Simulation summary

1. Ta2W9N18 (P-62m): r²SCAN average volume per atom 10.7 Å3/atom
2. MgAsTe2Br (R-3m): rev-vdW-DF2 average volume per atom 27.9 Å3/atom
3. YRu2P2 (I4/mmm): r²SCAN average volume per atom 15.6 Å3/atom
4. Al4Mo5ReN12 (Amm2): r²SCAN average volume per atom 9.7 Å3/atom
5. Rb2MgCl4 (I4/mmm): HSE06 average volume per atom 29.4 Å3/atom
6. Li2FeAlO4 (C2221): r²SCAN+U average volume per atom 11.0 Å3/atom
7. RhPtAs4 (P21/c): r²SCAN average volume per atom 17.8 Å3/atom
8. KHf2Se4 (Cmcm): r²SCAN+rVV10 average volume per atom 28.7 Å3/atom
9. silicon diselenide (Pna21): r²SCAN average volume per atom 26.2 Å3/atom; vs lab value: SiSe2 (Ibam): volume = 28.28 Å³/atom (diffraction)
10. CaAg5BeAl5Te12 (C2): HSEsol average volume per atom 29.9 Å3/atom
11. Zn5O2F6 (P4332): HSE06 average volume per atom 12.7 Å3/atom
12. Mg2Cu7Ag3 (R-3m): r²SCAN average volume per atom 14.8 Å3/atom
13. InTh4Te3 (Im-3m): r²SCAN+rVV10 average volume per atom 28.7 Å3/atom
14. NaSr3SiS3 (Pban): r²SCAN average volume per atom 26.7 Å3/atom
15. gallium vanadate (P-1): r²SCAN average volume per atom 12.5 Å3/atom
16. chalcopyrite CdSiSb2: HSE06 average volume per atom 30.2 Å3/atom